When Ti4W2AlSn [R-3m] is calculated with optB86b-vdW, the formation energy per atom is -0.23 eV/atom.
When InAlAsSb [Pm] (+1.5% uniaxial strain along [100]) is calculated with PBE+D3, the E(ε) − E(0) is 1.499 meV atom⁻¹ and the stress along the uniaxial loading direction (positive for tension) is 1.085 GPa.
When NiPt [Pm-3m] is calculated with PBE, the volume per atom is 13.3 Å³ per atom.
When WNbSe3Te [P3m1] (biaxial ε_∥ = +3%, (0001) plane) is calculated with rev-vdW-DF2, the perpendicular strain ε_⊥ along the (0001) normal is -1.305 %.
We ran PBE on Hf5CN4 [R-3m] (ε_[1-100] = +1.5%, uniaxial) and found that its volume per atom is 11.9 Å³ per atom.
We ran r²SCAN on chromium disilicide (CrSi2) [P6422] (ε_[0001] = +2.4%, uniaxial) and found that its softest optical mode frequency at q = 0 (negative if unstable) is 208.1 cm⁻¹.
When Ca4Au2PbBi [R-3m] is calculated with LDA (remark: doubtful: it includes the strain energy of another functional's geometry), the formation energy per atom is -0.78 eV/atom.
We ran PBEsol on diamond-structure silicon (under 1.5 GPa pressure) and found that its calculated bandgap energy is 0.43 eV. Experimentally, Si (Fd-3m) at ambient pressure has a band gap of 1.1 eV (bulk).
We ran LDA on ordered Mg0.5Zn0.5O [R-3m] and found that its softest optical mode frequency at q = 0 (negative if unstable) is 173.0 cm⁻¹.
When Pb11Bi [Pmm2] (ε_[001] = -0.8%, uniaxial) is calculated with optB88-vdW (remark: doubtful), the density of states within about 0.4 eV of the Fermi energy is 0.522 states/eV per atom.
When Co3PdGeSi3 [Pm] is calculated with PBE (remark: doubtful: it includes the strain energy of another functional's geometry), the formation energy per atom is -0.42 eV/atom.
We ran GFN1-xTB (tight binding) on Ga3PAs2 [P63mc] (biaxial ε_∥ = +1.6%, (10-10) plane) and found that its E(ε) − E(0) is 4.454 meV atom⁻¹ and its average of the two in-plane principal stresses (tension taken as positive) is 1.875 GPa.
When Zr3CN [R-3] is calculated with PBE, the formation energy per atom is -1.16 eV/atom.
We ran PBEsol on Ga2InSbAs2 [P3m1] (remark: without LO-TO splitting) and found that its ω_max(Γ) is 244 cm⁻¹.
When Sb4GaVSe10 [Cm] is calculated with PET-MAD-S 1.6 (machine-learned potential), the volume per atom is 28.9 Å³ per atom.
When orthorhombic silicon diselenide [Ibam] is calculated with MACE-MPA-0+D3(BJ) (machine-learned potential), the volume per atom is 28.5 Å³ per atom. Experimentally, it has a volume of 28.25 Å³/atom (diffraction).
We ran PET-OMat-S (machine-learned potential) on Li2TaSbO6 [R3] and found that its second-order elastic constant C44 is 132.6 GPa, its Hill-averaged Poisson ratio is 0.197, its isotropic aggregate V_P is 6.662 km s⁻¹, its transverse sound velocity v_t of the polycrystalline aggregate is 4.092 km s⁻¹ and its elastic-constant Debye temperature T_D is 609.5 K.
When La4Mn3FeSi4 [Pmm2] (biaxial ε_∥ = -1.5%, (001) plane) is calculated with PBEsol, the distance from lanthanum to the furthest atom in its first coordination sphere is 3.419 Å and the perpendicular strain ε_⊥ along the (001) normal is 2.252 %.
When PdSe [P42/m] is calculated with LDA, the calculated bandgap energy is 0.00 eV. Experiment gives PdSe (P42/m) a band gap of 0.2 eV (thermal gap).
We ran PBE on tin monoxide (SnO) [Fm-3m] and found that its Γ-point frequency of the computational cell's topmost phonon branch is 301.8 cm⁻¹.
When Sc3Ga2AlN6 [Cm] (biaxial ε_∥ = -0.8%, (100) plane) is calculated with r²SCAN, the mean electronic dielectric constant ε_∞ is 5.820 and the isotropically averaged refractive index n(λ → ∞) is 2.413.
We ran vdW-DF-C09 on tungsten ditelluride (WTe2) [Pmn21] (uniaxial [010] strain of +2%, laterally clamped) and found that its density of states within about 0.4 eV of the Fermi energy is 0.299 states/eV per atom.
When AlN [Fm-3m] (-1% uniaxial strain along [111]) is calculated with GW (G0W0@PBE), the calculated minimum direct band gap is 7.066 eV. Experimentally, AlN (F-43m) has a smallest direct gap of 5.93 eV (film, spectroscopic ellipsometry).
We ran GLLB-SC on ordered Na0.5Li1.5CO3 [C2/m] (under 8 GPa pressure) (remark: doubtful) and found that its direction-averaged hole mass m_h (harmonic mean) is 2.255 m0.